DFT results

PBE predicts that Ba2ZrTiO6 in P4/mmm (biaxially strained by -1% in the (001) plane) has a volume per atom of 13.9 Å3/atom.

PBEsol predicts that Sr3HfSnO7 in I4mm has a unit-cell edge length a of 4.083 Å, a length of lattice vector c of 20.64 Å, a theoretical density of 6.484 g/cm^3 and an average nearest-neighbor distance of 2.166 Å.

MACE-MPA-0 (machine-learned potential) predicts that Zr3Ti3C4 in P3m1 has a volume per atom of 14.3 Å3/atom.

PBE gives cadmium(II) fluoride in P4_2/mnm (biaxially strained by +2.4% in the (001) plane) (remark: doubtful) a harmonic average of the effective mass of holes over crystal directions of 1.570 m0.

PBE predicts that HfZrCrN3 in P3m1 has an average DOS within approximately ±0.4 eV of the Fermi level of 0.303 states/eV per atom and a largest on-site spin moment of 1.850 μB.

optB88-vdW gives rhombohedral LaAlO3 in R-3c (+1.6% biaxial strain in the (0001) plane, other dimensions held) a calculated min. direct gap of 3.948 eV. In experiments on unstrained LaAlO3 (R-3c), the band gap is 5.6 eV (single crystal, optical measurement).

PBE gives IrCu3N in Pm-3m a volume per atom of 11.7 Å3/atom.

PBEsol predicts that La2CoO4 in I4/mmm has a net magnetization of 0.22 μB per atom.

PBE predicts that In3Li5O4 in C2/m has a unit-cell edge length a of 8.452 Å, a lattice constant b of 6.665 Å, a length of lattice vector c of 6.109 Å, a theoretical density of 4.388 g/cm^3, an average nearest-neighbor distance of 2.012 Å and a conventional unit cell angle β of 103.0 °.

PET-OMAD-S+D3(BJ) (machine-learned potential) predicts that Cd5S2Se2Te in I-4m2 (remark: without LO-TO splitting) has a maximum zone-center phonon frequency (no LO-TO splitting) of 278 cm^-1.

PBE predicts that TiVGe2Si2 in F222 (uniaxial strain ∥ [100]: +0.8%) has a volume per atom of 14.5 Å3/atom.

PBE gives a 2D slab of WMoS4 an ionization energy of 5.84 eV.